Compound; Symmetry; Case; Theory; Remark; Highest zone-center phonon frequency [cm⁻¹]; experimental value
ZrTiC; R3m, rhombohedral; -; GGA-PBEsol; without LO-TO splitting; 599; -
hcp hafnium; P6₃/mmc, hexagonal; external pressure of 3 GPa; GGA-PBEsol; without LO-TO splitting; 115; -
aluminum arsenide; -; -0.75% (110) biaxial strain; r²SCAN+D3(BJ); without LO-TO splitting; 370; unstrained AlAs (zinc blende, F-43m): highest zone-centre phonon = 363 cm⁻¹ (Raman)
D022 titanium trialuminide; -; -0.75% (001) biaxial strain; GGA-PBE; without LO-TO splitting; 354; -
Cd₃S₂Se; I4̄m2, tetragonal; -; GGA-PBEsol; without LO-TO splitting; 280; -
AlB2-type scandium diboride; -; under biaxial strain of +1.6% in the (101̄0) plane, other dimensions fixed; GGA-PBEsol; without LO-TO splitting; 760; -
L12 ScPt₃; -; [001] axis strained uniaxially by +4.5%; PET-MAD-S 1.6 (machine-learned potential); without LO-TO splitting; 208; -
ditantalum silicide; I4/mcm, tetragonal; -; GGA-PBEsol; without LO-TO splitting; 438; -